Computed values

compound, space group, system, theory, remark, result, experimental value
Pb2Lu, No. 139, (001) face, RPBE, relaxed again to a c axis 8% longer than its try's, adsorption energy of N by RPBE -0.69 eV, -
rhombohedral Sn2K2O3, -, -, r2SCAN+rVV10, -, energy of formation -1.63 eV/atom, -
eta-carbide Ni2Nb4C, -, -, DFT-r2SCAN, -, bulk modulus 220 GPa, -
Sc4TiCo5, P4/mmm, (110) surface, r2SCAN+rVV10, -, surface energy 2.16 J/m2, -
ordered Mg0.5Hg0.5Te, No. 160, neutral tellurium vacancy defect (Vac_Te), r2SCAN+rVV10, -, change of the net moment by a vacancy 0.00 μB, -
Al4Ni15Ti, No. 123, -, DFT-r2SCAN, -, density 7.79 g/cm³; energy above competing phases 0 meV/atom; cohesive energy 4.88 eV/atom; states at Fermi level 0.57 per eV per atom, -
Zr3Ba2S8, No. 12, -, r2SCAN+rVV10, -, energy of formation -2.03 eV/atom, -
MnNiLiO4, No. 74, (110) face, DFT-r2SCAN, -, surface energy 1.19 J/m2, -
Cr2Ta2C3, No. 12, (201) face, DFT-r2SCAN, -, surface energy 2.01 J/m2, -
Bi3LaO4Br4, No. 12, -, r2SCAN+rVV10, -, shear modulus 28 GPa; Young's modulus 70 GPa, -
CsCl-type RhGd, -, -, DFT-r2SCAN, -, net moment 3.48 μB/atom, RhGd (phase not stated): saturation moment per atom = 3.3 μB (4.2 K)
GdO, Fm-3m, -, DFT-r2SCAN, -, density 9.94 g/cm³; energy above competing phases 139 meV/atom; cohesive energy 6.39 eV/atom; states at Fermi level 0.37 per eV per atom, -
O'3-NiNaO2, No. 12, -, r2SCAN+U+rVV10, -, volume 9.7 Å³/atom, volume = 9.98 Å³/atom (diffraction)
Cu3Sr6N5, No. 105, cobalt in an interstitial position (Co_i), DFT-r2SCAN, with one Cu atom pushed out of its site, volume that one added Co atom takes up 19.5 Å³, -
La2Au2O6H, No. 1, -, DFT-r2SCAN, -, volume 14.5 Å³/atom, -
CsCl-type FeSi, -, "(211) face, NSP calculation", DFT-r2SCAN, -, surface energy 2.32 J/m2, -
WV3Te7Se, No. 160, -, r2SCAN+rVV10, -, energy of formation -0.37 eV/atom, -
AlCuSeS, No. 24, -, r2SCAN+rVV10, no self-trapped carrier was found, hole self-trapping energy 0.00 eV, -
TiMgN2, No. 166, -, optB86b-vdW, -, density 4.25 g/cm³; energy above competing phases -102 meV/atom, -
ordered InSb0.5As0.5, No. 115, indium-site zinc (Zn_In), a hydrogen-like model (on r2SCAN+rVV10's band mass), a hydrogen-like estimate, "defect's deepest level, from the nearer band edge 0.04 eV; Zn's acceptor level above the valence-band top 0.04 eV", -
CoBaO2, No. 152, -, DFT-r2SCAN, -, volume 16.6 Å³/atom, volume = 16.62 Å³/atom (diffraction)
Ti5ZrC6, No. 12, -, DFT-r2SCAN, -, energy of formation -0.94 eV/atom, -
Ba7Sr8LuO2(O2)15, P1, -, r2SCAN0, the magnetic order is undecided, largest atomic moment 0.62 μB; magnetisation 0.02 T, -
La4Ba3O9, No. 146, fluorine in an interstitial position (F_i), "r2SCAN, against HSE06's band edges", -, "defect's donor level, below the conduction-band bottom 3.23 eV; defect's deepest level, from the nearer band edge 1.15 eV; defect's acceptor level, above the valence-band top 1.15 eV", -
AlTeI, Pnnm, -, r2SCAN+rVV10, -, density 4.33 g/cm³; energy above competing phases 6 meV/atom; cohesive energy 3.21 eV/atom, -
SnTi2O6, No. 136, (110) face, r2SCAN+rVV10, -, ionization energy 7.88 eV, -
ZrCu24Ba7O32, No. 1, -, DFT-PBEsol, the magnetic order is undecided, net moment 0.03 μB/atom, -
SrGaSn, P63/mmc, (10-12) surface, DFT-PBEsol, -, work function 3.62 eV, -
Ni6NdGe4, No. 187, "(20-21) face, NSP calculation", DFT (LDA), -, surface energy 1.61 J/m2, -
BaLu2O4, Pnma, -, "a search for hops corrected in HSE06 (with a learned potential, which alone relaxed some or all structures)", here with no correction for the supercell's size, "migration barrier for O by vacancies along the easiest path, by HSE06 0.56 eV", -
CaMnI4, C2/m, -, r2SCAN+rVV10, -, energy of formation -1.31 eV/atom, -
ZnMg2S3, No. 9, -, "derived from HSE06, and from the study of self-trapping (r2SCAN, with the carrier's self-interaction removed), with any spin-orbit correction", -, "calculated band gap, with any spin-orbit shift, less the depth of the self-trapped hole's level 2.94 eV", -